DFT results

Cu5Mo4O12 (C2/m); DFT (r2SCAN); ΔHf: -1.47 eV atom⁻¹
ZrAl2Sn (I4/mmm, tetragonal); DFT (r2SCAN); total magnetic moment per atom: 0.00 μB per atom
MgPt4In (I4/mmm), (001) surface; DFT (PBEsol); workfunction: 4.29 eV
In6As2Se5S (Pm); r2SCAN+rVV10; B0: 36 GPa
Pt4Au7Cd (P3m1, trigonal); DFT (r2SCAN); average volume per atom: 16.8 Å^3/atom
Cs3RbPtTe (Pmn21, orthorhombic); r2SCAN+rVV10 (remark: with spin-orbit coupling); signed distance to the hull of all other phases (positive above): 51 meV atom⁻¹
Ba2H2Te (I4/mmm, tetragonal); r2SCAN+rVV10, for its lowest face; surface formation energy per unit area: 0.49 J/m^2; ionization potential of the surface: 3.84 eV
K40Cu7AsO16Se8 (P1, triclinic); HSEsol; ΔHf: -1.15 eV atom⁻¹
cesium hydroselenide (P21/m, monoclinic); hybrid DFT (HSE06); calculated energy gap: 3.66 eV
KTi9Sn2Bi3 (C2/m, monoclinic); r2SCAN+rVV10; calculated density: 6.87 g/cc; E_coh per atom: 4.34 eV atom⁻¹; density of states at the Fermi level: 0.606 per eV per atom
Fe2P-type Pt2Ge (P-62m, hexagonal); DFT (r2SCAN); B0: 191 GPa
Si24O47 (P2, monoclinic); r2SCAN+rVV10; modulus of rigidity: 25 GPa; elastic modulus (E): 58 GPa
johannsenite (CaMnSi2O6); r2SCAN+U; total magnetic moment per atom: 0.00 μB per atom
Nb6O(1-20) slab (P-1, triclinic); DFT (r2SCAN); γ_surf: 2.20 J/m^2
Cu2HgSnSeS3 (Cm, monoclinic); DFT (r2SCAN); calculated density: 5.84 g/cc; signed distance to the hull of all other phases (positive above): 27 meV atom⁻¹; E_coh per atom: 3.22 eV atom⁻¹
tetragonal lanthanum oxide fluoride (P4/nmm, tetragonal); DFT (r2SCAN); total magnetic moment per atom: 0.00 μB per atom
trisilicon tetranitride (C2/m, monoclinic); DFT (PBEsol); total magnetic moment per atom: 0.00 μB per atom
W2NiRu (Cmcm), (001) surface, no spin; DFT (r2SCAN); γ_surf: 2.83 J/m^2
BaZnSi (P4/nmm, tetragonal); DFT (r2SCAN); average volume per atom: 25.7 Å^3/atom [experiment: BaZnSi (P63/mmc): volume 26.90 Å³/atom (diffraction)]
AcSi2 (P6/mmm), (10-11) surface; DFT (PBEsol); workfunction: 3.68 eV
SrSi4O9 (P21, monoclinic); derived from a search for surface states (r2SCAN); bulk bandgap retention at the surface with a semilocal functional: 94 %
Si6Se (Cmcm); r2SCAN+rVV10; B0: 57 GPa
TiFeIrAl (F-43m, cubic); DFT (r2SCAN); average volume per atom: 13.1 Å^3/atom
ordered Mg0.6Zn0.4O (C2/m, monoclinic); DFT (r2SCAN); modulus of rigidity: 106 GPa; elastic modulus (E): 265 GPa
Hf2In (P63/mmc); DFT (r2SCAN); B0: 103 GPa
Bi2Mg7Be16Te23 (P1, triclinic); HSEsol; total magnetic moment per atom: 0.00 μB per atom
rubidium dititanate (P-43m, cubic); DD-r2SCANH with spin-orbit coupling; DD-r²SCANH direct–fundamental gap difference Eg,dir − Eg: 0.13 eV
LiRhAl2(01-18) slab (R-3m, rhombohedral); DFT (r2SCAN); workfunction: 4.04 eV
GaSbTe2(101) slab (Pnma, orthorhombic); learned potential, on a structure that it relaxed and DFT didn't; MLIP adsorption energy of O (MLIP-relaxed structure, no DFT relaxation): 0.28 eV
Ta9Pt2C8 (R-3m, rhombohedral); DFT (r2SCAN); total magnetic moment per atom: 0.00 μB per atom
Cd2BeTe3 (Cc, monoclinic); r2SCAN+rVV10; calculated density: 5.71 g/cc; signed distance to the hull of all other phases (positive above): 20 meV atom⁻¹; E_coh per atom: 2.82 eV atom⁻¹
Pd4Pt4Sn (I4/mmm, tetragonal); DFT (r2SCAN); modulus of rigidity: 55 GPa; elastic modulus (E): 152 GPa